Calculated properties

Crystal; Space group; Case; Method; Remark; Result; lab value
BiCl₃ (bismuth chloride); P3̄1m; -; PET-OMAD-S+D3(BJ) (machine-learned potential); -; volume 28.8 Å³/atom; BiCl3 (Pna21): volume = 27.58 Å³/atom (diffraction)
Hf₂CN; R3̄m; under biaxial strain of +1% in the (112̄0) plane; PET-MAD-S 1.6 (machine-learned potential); -; volume 12.3 Å³/atom; -
Si₂GeO₆; C222; +2.25% biaxial (001) strain at constant perpendicular cell length; vdW-DF2; doubtful; hole mass (harmonic mean over directions) 2.829 m_e; -
RhCu₂Al₆; C2/m; uniaxial strain ∥ [100]: -2%; DFT (PBE); -; volume 16.5 Å³/atom; -